## rock-salt PbTe (Fm-3m), -1.2% uniaxial strain along [001]
CHGNet 0.3.0 (machine-learned potential) results
lowest zone-centre optic mode frequency (negative when imaginary): 21.27 cm⁻¹

## AgInPt3O8 (R3m, rhombohedral)
PBE0@PBE results
theoretical lowest direct band-gap energy E_dir: 3.186 eV

## VCoSi (Amm2, orthorhombic), under biaxial strain of -1.5% in the (001) plane
PET-MAD-S 1.6 (machine-learned potential) results
E_strain: 7.652 meV/atom
mean in-plane normal stress in the tension-positive convention: -7.309 GPa

## MgVAsO6 (Cm, monoclinic)
PBE0 results
theoretical energy gap: 4.62 eV

## Ir, pressure: 5 GPa
PET-OMAD-S (machine-learned potential) results
V/N: 13.9 A^3/atom
measured: Ir (Fm-3m) at ambient pressure: volume = 14.15 Å³/atom (diffraction)

## Fe2TiO5 (Cmc2_1, orthorhombic)
LAK results
theoretical lowest direct band-gap energy E_dir: 1.961 eV
measured: Fe2TiO5 (alloy, Cmcm): smallest direct gap = 2.16 eV (diffuse reflectance)

## ZrO2 (P42/nmc)
CHGNet 0.3.0 (machine-learned potential) results
V/N: 11.7 A^3/atom
measured: volume = 11.16 Å³/atom (diffraction)

## InSn3 (Fm-3m), +1.6% uniaxial strain along [111]
MACE-MPA-0 (machine-learned potential) results
V/N: 27.6 A^3/atom

## InAlO3 (P6_3/mmc, hexagonal), pressure: 6 GPa
GW (G₀W₀@PBE) results
theoretical lowest direct band-gap energy E_dir: 4.439 eV

## Pb2HfSnO6 (P4/mmm, tetragonal), pressure: 5 GPa
PBE0@PBE results
theoretical lowest direct band-gap energy E_dir: 4.325 eV

## CdZn3S2Se2 (Cmm2)
Stillinger-Weber (force field) results
V/N: 22.6 A^3/atom

## Bi2O3 (P-4b2, tetragonal)
PBE+D3(BJ) results
remark: doubtful: it includes the strain energy of another functional's geometry
energy difference ΔE with respect to the P21/c phase: 287.5 meV/atom